## HoRu2Si2 (space group I4/mmm)
r2SCAN results
volume: 16.4 Å³/atom
experimental value: volume 16.37 Å³/atom (diffraction)

## cubic Zr$_2$MnOs (space group Fm-3m)
r2SCAN results
volume: 18.0 Å³/atom

## LiBeN (space group P21/c)
r2SCAN results
volume: 8.4 Å³/atom
experimental value: volume 8.58 Å³/atom (diffraction)

## KAuBr2 (space group I4/mcm)
r²SCAN+rVV10 results
volume: 30.8 Å³/atom

## elpasolite Rb$_2$NaGaF$_6$
r2SCAN results
volume: 14.7 Å³/atom

## Ca8H (space group Fm-3m)
r2SCAN results
volume: 37.0 Å³/atom

## tetragonal Ag$_4$VO$_4$Cl (space group I-4)
r²SCAN+rVV10 results
volume: 16.0 Å³/atom

## Fe3As (space group Pm-3m)
r2SCAN results
volume: 12.8 Å³/atom

## cubic LiTaRhIn (space group F-43m)
r2SCAN results
volume: 15.6 Å³/atom

## Yb2(BO3)F (space group Amm2)
r2SCAN results
volume: 13.0 Å³/atom

## CsVI3 (space group P63/mmc)
PBE results
volume: 40.9 Å³/atom
experimental value: volume 38.72 Å³/atom (diffraction)

## monoclinic KTh$_2$SbSe$_3$ (space group Cc)
r²SCAN+rVV10 results
volume: 27.6 Å³/atom